Simulation summary

Al2ScZn (F-43m) by PET-OMat-S (machine-learned potential) -> lowest zone-center optical phonon frequency (negative if imaginary) 149.8 cm-1
AgF3 (R-3c), on the lattice of CuF3 by LDA (remark: doubtful: it relaxed to a cell whose proportions differ from the given one's by over 8%) -> highest Γ-point phonon frequency of the simulation cell 621.1 cm-1
cesium sodium molybdenum chloride CsNaMoCl6 (P312), +1.2% biaxial strain in the (0001) plane by r2SCAN -> maximum atom-resolved spin moment 1.521 μB, strain energy 0.575 meV per atom, ⟨σ_∥⟩ (tension positive) 0.223 GPa
MoSi2-type Ti2Pd (I4/mmm), -1.5% uniaxial strain along [100] by HSE06 -> calculated E_g 0.00 eV
NaSe2F2 (C2/m) by r2SCAN+rVV10 -> electronic DOS in a window of about ±0.2 eV centered on the Fermi energy 0.075 states/eV per atom
ScAg2Al3 (P6/mmm), on the lattice of ScCu2Al3 by HSE03 -> calculated E_g 0.00 eV
intermetallic Hf4Nb4ZnIn (Cmmm) by HSE06 -> cell volume per atom 19.7 Å³/atom
ordered GaP0.8As0.2 (I-4m2) by GFN1-xTB (tight binding) -> cell volume per atom 22.8 Å³/atom
GaAlBN3 (Imm2) by PET-MAD-S 1.6 (machine-learned potential) (remark: without LO-TO splitting) -> top zone-centre optical mode 990 cm-1
Au2SnGeBr6 (R-3) by HSE06 -> calculated E_g 1.87 eV
ordered In0.5Ga0.5S0.75Se0.25 (R3m), +2% biaxial strain in the (0001) plane by r2SCAN0 -> calculated E_g 2.16 eV
Ga4Sb3As (R3m) by r2SCAN -> lowest zone-center optical phonon frequency (negative if imaginary) 40.41 cm-1, isotropic average of the lattice thermal conductivity tensor at room temperature 20.76 W/m-K, lattice thermal conductivity perpendicular to the c axis at room temperature 21.82 W/m-K, isotopically pure lattice thermal conductivity κ_pure at room temperature, averaged over x, y and z 21.19 W/m-K [experiment: GaAs0.25Sb0.75 (alloy, F-43m): thermal conductivity = 0.058 W/(cm K) (ceramic, 300 K, total, hot pressed)]
Sr7MgSi4 (P-43m) by PBEsol -> bulk modulus B_0 32 GPa
cesium potassium sodium phosphide CsKNaP (P-3m1) by MACE-MPA-0 (machine-learned potential) (remark: without LO-TO splitting) -> top zone-centre optical mode 196 cm-1
ordered Cd0.8Zn0.2Te (I-4m2) by r2SCAN -> hole effective mass m_h* harmonically averaged over directions 0.222 m₀
ordered Sc2Te2.5Se0.5 (C2) by HSE06 -> calculated E_g 1.13 eV
SrCaO2 (R-3m) by PET-OMat-S (machine-learned potential) -> isotropic shear modulus μ (Hill approximation) 60.99 GPa, Hill-averaged Young's modulus 149.8 GPa, C11 170.8 GPa, C12 53.12 GPa, C13 50.70 GPa, C33 176.2 GPa
GaAlB3N5 (R3m), +1.5% biaxial strain in the (0001) plane by PBEsol -> lowest zone-center optical phonon frequency (negative if imaginary) 126.3 cm-1, average electronic part of the relative permittivity 5.117, directionally averaged long-wavelength refractive index 2.262, birefringence (n_e − n_o) -0.015
stannite Cu2ZnSnS4 by PBEsol -> lowest zone-center optical phonon frequency (negative if imaginary) 73.25 cm-1
Ag5Sn (P-62m), -2% biaxial strain in the (0001) plane by r2SCAN+D3(BJ) -> electronic DOS in a window of about ±0.2 eV centered on the Fermi energy 0.287 states/eV per atom, ⟨σ_∥⟩ (tension positive) -4.555 GPa
BaHfSiO5 (C2/c) by r2SCAN+D3(BJ)-ATM -> hole effective mass m_h* harmonically averaged over directions 1.527 m₀
hcp Tl by PET-OMAD-S (machine-learned potential) -> cell volume per atom 28.5 Å³/atom [experiment: volume = 28.57 Å³/atom (297 K, diffraction)]
cubic NbC, +1% biaxial strain in the (110) plane by r2SCAN+D3(BJ) -> electronic DOS in a window of about ±0.2 eV centered on the Fermi energy 0.354 states/eV per atom, mean Fermi speed 8.365 10⁵ m/s, directionally averaged bare plasma frequency 7.632 eV, (ρλ)_avg over directions 7.183 10⁻¹⁶ Ω m², strain energy 4.431 meV per atom, ⟨σ_∥⟩ (tension positive) 6.216 GPa
zirconium nickel silicide ZrNi2Si2 (I4/mmm), -0.75% uniaxial strain along [001] by r2SCAN -> cell volume per atom 13.5 Å³/atom [experiment: unstrained ZrNi2Si2 (I4/mmm): volume = 13.61 Å³/atom (diffraction)]
rutile MoO2 by PBEsol+SOC -> calculated E_g 0.00 eV
LuCuO2 (R-3m), +2% biaxial strain in the (10-10) plane by BLYP -> strain energy 8.889 meV per atom, ⟨σ_∥⟩ (tension positive) 4.559 GPa
Ba2AgAuAs2 (P-6m2) by HSE06 (remark: doubtful: it includes the strain energy of another functional's geometry) -> formation energy -0.98 eV/atom
rubidium copper sulfide RbCuS (P63/mmc) by HSE03 (remark: without LO-TO splitting) -> top zone-centre optical mode 222 cm-1
ordered In0.5Al0.5P (P3m1), +1.5% biaxial strain in the (0001) plane by PET-MAD-S 1.6+D3(BJ) (machine-learned potential) -> strain energy 5.048 meV per atom, ⟨σ_∥⟩ (tension positive) 2.343 GPa
intermetallic ZrCdGa2 (P4/mmm) by LDA -> cell volume per atom 17.2 Å³/atom
zirconium vanadium carbide ZrVC (I-42d) by HSE06 -> calculated E_g 0.00 eV
Al2PN (P4/mmm) by optB88-vdW -> electronic DOS in a window of about ±0.4 eV centered on the Fermi energy 0.196 states/eV per atom